| compound | symmetry | case | theory | remark | atomic volume [A^3/atom] | experiment |
|---|---|---|---|---|---|---|
| InGaAlAs3 | Cm, monoclinic | uniaxially strained by -1% along [001] | PBEsol | - | 24.4 | - |
| CuGaO2 (copper gallium oxide) | Cmc21, orthorhombic | uniaxially strained by -0.8% along [001] | rev-vdW-DF2 | - | 11.7 | unstrained CuGaO2 (R-3m): volume 11.32 Å³/atom (diffraction) |
| In2PAs | I-42d | +1.5% uniaxial strain along [001] | GFN1-xTB (tight binding) | - | 27.3 | - |
| B4N3P | Cm, monoclinic | (001)-plane biaxial strain: -0.75% | r2SCAN | - | 7.3 | - |
| VNbO4 | I-4m2 | - | PET-OMat-S (machine-learned potential) | - | 12.9 | - |
| ThCr2Si2-type PrCo2Si2 | - | - | PBE | doubtful: the cell may not be fully relaxed | 15.4 | - |
| MgCo6Ga6 | P6/mmm, hexagonal | - | SevenNet-l3i5 (machine-learned potential) | - | 13.3 | - |
| Ir2NiCu | P-6m2, hexagonal | - | PBE | - | 13.3 | - |